* ZrHfCN (#187), -3% biaxial strain in the (0001) plane, other dimensions held: DFT (PBEsol) DOS at the Fermi level 0.249 states/eV per atom
* NiAs-type AlP (P63/mmc), -0.5% biaxial strain in the (0001) plane: DFT (PBE) mean atomic volume 16.2 Å^3/atom
* ReMo3S8 (#187), +2.4% biaxial strain in the (0001) plane: PBE+D3(BJ) mean atomic volume 17.8 Å^3/atom
* MnBaO3 (#186), spins alternating (0001) planes: DFT (PBE) net magnetic moment μ 0.00 μ_B/atom
* RhMnAgF6 (#102): PBE+U net magnetic moment μ 0.00 μ_B/atom
* BiInNi3 (#187): DFT (PBE) cell length a 4.310 Å, c 5.200 Å, density ρ 9.921 g/cc, average nearest-neighbor distance ⟨dNN⟩ 2.543 Å
* TiO2 (#137): MACE-MPA-0+D3(BJ) (machine-learned potential) mean atomic volume 10.0 Å^3/atom [measured: TiO2 (P42/mnm): volume = 10.41 Å³/atom (diffraction)]
* Zn3PbTe4 (P63mc): DFT (PBEsol) softest optical mode frequency at q = 0 (negative if unstable) 23.08 cm-1
* NbWC2 (P-6m2): r2SCAN meta-GGA (remark: doubtful) DOS at the Fermi level 0.369 states/eV per atom, mean magnitude of the group velocity on the Fermi surface 7.016 10⁵ m/s
* TiMoN2 (P-6m2), -1% biaxial strain in the (0001) plane: r2SCAN meta-GGA ε⊥ (normal to the (0001) plane) 0.984 %
* ordered Sr0.5Ca0.5TiO3 (#123): r2SCAN meta-GGA density ρ 4.520 g/cc, average nearest-neighbor distance ⟨dNN⟩ 2.096 Å, cell length a 3.886 Å, c 7.769 Å, mean distance d_avg of the 12 nearest atoms from the Sr site 2.768 Å
* In2BAlN4 (#8): DFT-LDA (remark: doubtful: it includes the strain energy of another functional's geometry) formation energy from the elements -0.63 eV atom⁻¹